| formula | space group | system | theory | remark | atomic volume [Å³/atom] | experiment |
|---|---|---|---|---|---|---|
| gamma-CuBr | F-43m | - | PBEsol, at 300 K with vibrations, on the crystal relaxed again in that | - | 22.0 | volume = 23.03 Å³/atom (diffraction) |
| beryl (Al2Be3Si6O18) | - | - | r2SCAN+D4 | - | 11.6 | volume = 11.63 Å³/atom (diffraction) |
| KSb | P21/c | - | revPBE+D3 | - | 36.5 | volume = 37.95 Å³/atom (diffraction) |
| CaB6 | Pm-3m, No. 221 | - | optB86b-vdW | - | 10.1 | volume = 10.17 Å³/atom (diffraction) |
| rock salt LiF | - | - | MACE-MPA-0 (a learned potential that was trained on PBE), at its own relaxed structure and not DFT's | - | 8.6 | volume = 8.17 Å³/atom (diffraction) |
| NiMn | P4/mmm, No. 123 | - | HSE06+D3 | D3 may have made this false | 12.5 | volume = 11.89 Å³/atom (diffraction) |
| TaCl3 | C2/m, No. 12 | - | MACE-MPA-0 (a learned potential that was trained on PBE), at its own relaxed structure and not DFT's | - | 24.1 | TaCl3 (Fd-3m): volume = 41.17 Å³/atom (diffraction) |
| EuB6 | Pm-3m, No. 221 | - | r2SCAN+D4 | - | 10.1 | volume = 10.51 Å³/atom (diffraction) |
| rock salt AgBr | - | - | SCAN | - | 24.0 | volume = 24.07 Å³/atom (diffraction) |
| Ga3SmK3B12S12I | P6_322, No. 182 | - | LAK | - | 21.3 | volume = 21.05 Å³/atom (293 K, diffraction) |
| CrCs2O4 | Pnma, No. 62 | - | hybrid DFT (HSE06) | - | 21.9 | volume = 20.71 Å³/atom (diffraction) |
| cubic double perovskite NbAlSr2O6 | - | - | revPBE | - | 12.3 | - |
| rock-salt LiBr | Fm-3m | - | revPBE | - | 22.1 | volume = 20.81 Å³/atom (diffraction) |
| D023 Al3Hf | I4/mmm, No. 139 | - | hybrid DFT (HSE06) | - | 16.9 | - |
| EuK2SiSe5 | P2_1/c, No. 14 | - | DFT (PBEsol) | - | 27.3 | volume = 28.44 Å³/atom (171 K, diffraction) |
| CsCl-type TlCl | - | - | PBE0 | - | 29.1 | volume = 29.68 Å³/atom (diffraction) |
| θ-Al2Cu | - | - | PBE+D3 | - | 14.3 | volume = 14.96 Å³/atom (diffraction) |
| monoclinic WO3 | P21/c | - | PET-OMATPES (a learned potential that was trained on r2SCAN), at its own relaxed structure and not DFT's | - | 13.4 | volume = 13.24 Å³/atom (diffraction) |
| Sc5Si3 | P6_3/mcm, No. 193 | - | hybrid DFT (HSE06) | - | 19.5 | - |
| filled skutterudite Ru4PrP12 | - | - | r2SCAN0 | - | 15.2 | - |
| akimotoite (MgSiO3) | - | - | RPBE | - | 9.3 | volume = 8.75 Å³/atom (diffraction) |
| Pb5Ge3O11 | P3 | - | rev-vdW-DF2 | - | 17.3 | volume = 16.95 Å³/atom (298 K, diffraction) |
| Ta3N5 | Cmcm, No. 63 | - | r2SCAN+rVV10 | - | 12.7 | volume = 12.82 Å³/atom (diffraction) |
| Mg7Si4O16H2 | C2, No. 5 | - | SCAN | - | 9.2 | Mg7Si4O16H2 (Pmma): volume = 9.28 Å³/atom (diffraction) |
| In4Ba5Te4S7 | Imm2, No. 44 | - | DFT (r2SCAN) | - | 32.4 | volume = 31.43 Å³/atom (293 K, diffraction) |
| PbB4O7 | Pmn2_1, No. 31 | - | rev-vdW-DF2 | - | 8.6 | volume = 8.58 Å³/atom (293 K, diffraction) |
| B2 AgY | - | - | rev-vdW-DF2 | - | 23.5 | volume = 23.70 Å³/atom (diffraction) |
| spinel Rh2CuS4 | - | - | vdW-DF3-opt2 | - | 16.8 | volume = 16.76 Å³/atom (diffraction) |
| Th3P4-type La3Te4 | - | - | RPBE | - | 33.6 | volume = 31.79 Å³/atom (diffraction) |
| Ga2Ru | Fddd, No. 70 | - | DFT (r2SCAN) | - | 14.0 | - |
| rock salt RbI | - | geometry from r2SCAN plus rVV10 nonlocal correlation | AFQMC | in a supercell of 8 atoms, carried to the infinite crystal by the RPA | 48.3 | volume = 49.21 Å³/atom (diffraction) |
| dhcp La | P6_3/mmc, No. 194 | - | DFT (PBEsol) | - | 33.9 | volume = 37.42 Å³/atom (diffraction) |